Computed values

Compound; Symmetry; Functional; Remark; Bulk elastic modulus [GPa]; experiment
hexagonal GaP (gallium phosphide); P6_3/mmc, #194; LDA; -; 45; GaP (F-43m): bulk modulus = 88.7 GPa
Ti2CrB2; P4/mbm; PET-OMat-S (machine-learned potential); -; 215; -
HfTaSiGe; Pmn21; PET-OMat-S (machine-learned potential); -; 138; -
cubic FeMn3 intermetallic; Pm-3m, #221; PBE; doubtful; 284; -